Task: estimate the r²SCAN+rVV10 result for a (102)-oriented surface of Nb2C in Pnma.
Answer: surface energy σ 3.45 J m⁻²

Task: estimate the HSE06 result for RbGdO2 in R-3m.
Answer: calculated minimum direct band gap 5.00 eV

Q: What does r²SCAN give for a (10-10)-oriented surface of Hf6CoBi2 in P-62m (spin polarization neglected)?
A: The work function φ is 4.03 eV.

Task: estimate the an optimally tuned hybrid (PBE-based) result for AgCuInGaTe4 in I-4.
Answer: tuned short-range Fock exchange fraction α 28.6 % and spread of the Wannier function used for tuning 8.31 Å²

Task: estimate the HSE06+D3 result for Mg2In2Se5 in P-3m1.
Answer: calculated minimum direct band gap 1.60 eV, calculated band gap with SOC 1.46 eV, mass density 5.07 g/cm3 and E_hull (compound itself excluded from the hull) 10 meV per atom

Task: estimate the r²SCAN result for Tm2Ni2In in Cmmm.
Answer: G 42 GPa and Young's modulus 109 GPa

Q: What does r²SCANh give for InGeTe in R-3m?
A: The net magnetic moment μ is 0.00 μ_B/atom.

Q: What does r²SCAN give for a (201)-oriented surface of Cr3Ni7 in C2/m?
A: The surface energy σ is 2.49 J m⁻².

Task: estimate the HSE06 result for Hg3SeS2 in Cc.
Answer: calculated minimum direct band gap 0.14 eV

Q: What does HSE06 give for HfSnO3 in Pbam?
A: The volume is 14.1 Å³/atom.

Task: estimate the r²SCAN result for Y3U2O10 in C2/m.
Answer: E_form -3.76 eV/atom

Q: What does r²SCAN give for Ba2NiReO6 in Fm-3m (remark: the magnetic order is undecided)?
A: The net magnetic moment μ is 0.30 μ_B/atom.
In experiments on Ba2NiReO6 (Fm-3m), the saturation moment per atom is 0.1 μB.